Computed values

formula, space group, case, method, result, experiment
Mo2SbP, P-6m2, on the lattice of Mo2AsP, PBEsol, calculated Eg 0.00 eV, -
ThCr2Si2-type LaIr2Si2, -, -, r2SCAN, DOS near EF (about ±0.2 eV) 0.327 states/eV per atom; direction-averaged Drude plasma frequency 4.142 eV; basal-plane Drude plasma energy ħω_p 3.344 eV; c-axis Drude plasma frequency 5.396 eV; orientation-averaged ρλ product 18.76 10⁻¹⁶ Ω m²; ρλ figure of merit for basal-plane transport 27.16 10⁻¹⁶ Ω m², -
rock-salt SrS, Fm-3m, +2.4% biaxial strain in the (001) plane, PBEsol, volume 27.7 A^3/atom, unstrained SrS (Fm-3m): volume = 27.14 Å³/atom (diffraction)
copper lanthanum aluminum oxide Cu3La2AlO6, #12, -, r2SCAN, hole effective mass (harmonic mean over directions) 2.446 mₑ, -